With LDA, we obtain for C4N5S3 in No. 2 (at 4 GPa) an average volume per atom of 11.0 A^3/atom. As measured, C4N5S3 (P-1) at ambient pressure has a volume of 13.91 Å³/atom (293 K, diffraction).

With PBEsol, we obtain for Mn2NiPdAl4 in No. 47 (under biaxial strain of +1.5% in the (001) plane) an average volume per atom of 13.0 A^3/atom.

Calculations on Co3AgCu3 in No. 44 with EAM (force field) yield an average volume per atom of 12.5 A^3/atom.

With LDA, we obtain for HgZnSSe in No. 160 (under biaxial strain of +1.5% in the (0001) plane) an average volume per atom of 23.5 A^3/atom.

Calculations on Ag3TaSSe3 in No. 160 (under biaxial strain of -2% in the (11-20) plane) with r2SCAN yield an average volume per atom of 28.9 A^3/atom.

With PET-MAD-S 1.6 (machine-learned potential), we obtain for Hf2Nb2B3 in No. 12 an average volume per atom of 14.7 A^3/atom.

Calculations on C6N4 in No. 14 (at 6 GPa) with HSE06+D3 yield an average volume per atom of 12.0 A^3/atom.

Calculations on Co2Cu3 in R-3m with HSE12s yield an average volume per atom of 12.3 A^3/atom.

Calculations on Cs3NaNb4O12 in No. 229 with SevenNet-0 (machine-learned potential) yield an average volume per atom of 14.1 A^3/atom.

Calculations on K2AuCuSe2 in No. 12 (under biaxial strain of +0.75% in the (010) plane) with HSE06 yield an average volume per atom of 32.8 A^3/atom.

Calculations on Mn2PdAl3 in No. 123 (ferromagnetic) with PBEsol yield an average volume per atom of 13.1 A^3/atom.

Calculations on Rh2Co7Ni in P3m1 (at 20 GPa) with SevenNet-l3i5 (machine-learned potential) yield an average volume per atom of 10.8 A^3/atom.

With MS2, we obtain for CuAu-ordered CuInS2 in P-4m2 (-1% uniaxial strain along [110]) an average volume per atom of 21.2 A^3/atom. Experiment gives unstrained CuInS2 (I-42d) a volume of 21.20 Å³/atom (diffraction).

With PBEsol, we obtain for Ba2BiVN4 in No. 99 an average volume per atom of 17.6 A^3/atom.

Calculations on GeZrO3 in No. 160 with r2SCAN0 yield an average volume per atom of 14.1 A^3/atom.

Calculations on SrCu2O2 in No. 141 (+2.25% strain applied along the [110] axis) with MACE-MPA-0+D3(BJ) (machine-learned potential) yield an average volume per atom of 14.6 A^3/atom.

Calculations on Mn4GaZn in No. 65 with SevenNet-l3i5 (machine-learned potential) yield an average volume per atom of 12.1 A^3/atom.

With PET-OMat-S (machine-learned potential), we obtain for HgGa4As4S in R3m (-1.2% biaxial strain in the (10-10) plane) an average volume per atom of 24.0 A^3/atom.

Calculations on Xe in P63/mmc (at 4 GPa) with optB88-vdW yield an average volume per atom of 41.7 A^3/atom.

Calculations on MnPd3Ni12 in No. 123 with HISS yield an average volume per atom of 12.9 A^3/atom.

With r2SCAN, we obtain for Pb8SSe7 in P-6m2 an average volume per atom of 35.6 A^3/atom.

With OFR2, we obtain for HfZr2Rh3 in No. 71 (under biaxial strain of -1.5% in the (001) plane) an average volume per atom of 17.3 A^3/atom.

Calculations on Sr2HfTiSe6 in No. 99 with optPBE-vdW yield an average volume per atom of 27.5 A^3/atom.

With SevenNet-0 (machine-learned potential), we obtain for Co6Fe3Al2In in No. 71 (-1.5% strain applied along the [100] axis) an average volume per atom of 12.1 A^3/atom.

With PBEsol, we obtain for ZrNi4Au4 in No. 139 an average volume per atom of 14.5 A^3/atom.

With r2SCAN+D4, we obtain for β-InSe an average volume per atom of 30.0 A^3/atom.

With HSE06, we obtain for MgZn5Se2Te4 in No. 156 (under biaxial strain of +2.4% in the (0001) plane) an average volume per atom of 28.7 A^3/atom.

With r2SCAN, we obtain for V5CoSi2 in No. 115 an average volume per atom of 12.3 A^3/atom.

With vdW-DF3-opt2, we obtain for La2Cr2CSi2 in I4/mmm (at 6 GPa) an average volume per atom of 16.7 A^3/atom.

With r2SCAN, we obtain for MoRh6Ga in No. 123 an average volume per atom of 13.9 A^3/atom.

With OFR2, we obtain for YSc2Au3 in No. 123 an average volume per atom of 20.1 A^3/atom.

Calculations on Ca2ScAsO6 in No. 225 with PBEsol yield an average volume per atom of 11.3 A^3/atom.